Simulation summary

When TiNbS in P4/nmm is calculated with TPSS (remark: doubtful: it includes the strain energy of another functional's geometry), the enthalpy of formation is -0.94 eV/atom. When Rb$_2$K$_2$Mg$_2$SnSi in #38 is calculated with MACE-MPA-0 (machine-learned potential), the enthalpy of formation is -0.02 eV/atom. We ran PBEsol on Cr$_3$Hf$_2$Ta$_3$C$_8$ in #10 and found that its calculated energy band gap is 0.00 eV. When Y$_4$LaSb$_5$ in #87 is calculated with mBEEF, the mean density of states in a window of roughly ±0.2 eV centred on E$_F$ is 0.108 states/eV per atom. We ran PBEsol on CsScH₂P₂O₈ in P2₁/c and found that its average volume per atom is 12.8 Å^3/atom. In the lab, it shows a volume of 12.88 Å³/atom (295 K, diffraction). We ran PBEsol+SOC on Hf2Co2Cu in P4/mbm and found that its mean density of states in a window of roughly ±0.2 eV centred on E$_F$ is 0.926 states/eV per atom. When HfMn$_2$Al$_5$ in #139 is calculated with PBEsol+DMFT, the largest paramagnetic-state d-shell local moment at long times is 2.532 μ_B and the highest instantaneous on-site magnetic moment of the d electrons is 2.941 μ_B. We ran WC on LiBi$_4$Sb$_3$O$_{14}$ in #15 (remark: doubtful: it includes the strain energy of another functional's geometry) and found that its enthalpy of formation is -1.45 eV/atom. When Hf$_2$TiS$_4$Se$_2$ in #8 is calculated with r2SCAN+D3(BJ), the directional harmonic mean hole mass ⟨1/m$_h$*⟩⁻¹ is 0.298 m₀. We ran r2SCAN on Ge6Se5Te in C2/m (+3% uniaxial strain along [100], other dimensions held) and found that its strain energy E$_s$ is 4.350 meV per atom and its longitudinal stress in uniaxial tension (+) or compression (−) is 1.879 GPa. We ran r2SCAN+rVV10 on CuGa$_2$Te$_4$ in #5 and found that its average volume per atom is 28.6 Å^3/atom. We ran r2SCAN on Nb$_8$CuNi$_3$ in #12 and found that its calculated energy band gap is 0.00 eV. When MnPtCoGe in #216 is calculated with HSE06, the mean density of states in a window of roughly ±0.2 eV centred on E$_F$ is 0.164 states/eV per atom, the degree of spin polarisation around E$_F$ is 72.21 % and the maximum local spin moment is 4.133 μ_B. We ran PBEsol+D3 on Ga$_3$AlP$_2$SbAs in #1 (at 4 GPa) and found that its calculated energy band gap is 0.37 eV. We ran SevenNet-0 (machine-learned potential) on Zn$_5$CrNi$_2$O$_8$ in #123 and found that its lowest Γ-point phonon frequency excluding acoustic modes (imaginary reported as negative) is 86.90 1/cm. When germanium carbide in #156 (at 10 GPa) is calculated with GFN1-xTB (tight binding), the average volume per atom is 11.8 Å^3/atom.